Calculated properties

compound, system, measured, theory, polycrystalline shear modulus in the Voigt-Reuss-Hill approximation [GPa], VRH-averaged elastic modulus E [GPa], elastic stiffness constant C11 [GPa], elastic stiffness constant C12 [GPa], elastic stiffness constant C13 [GPa]
rutile tin dioxide, initial structure: rutile, "shear modulus = 98 GPa (polycrystal, ultrasonic), Young's modulus = 233 GPa, C11 = 261.7 GPa (cassiterite (rutile structure), 298 K), C12 = 177.2 GPa (single crystal), C13 = 155.5 GPa (single crystal)", PBEsol, 87.78, 228.3, 228.7, 161.2, 142.8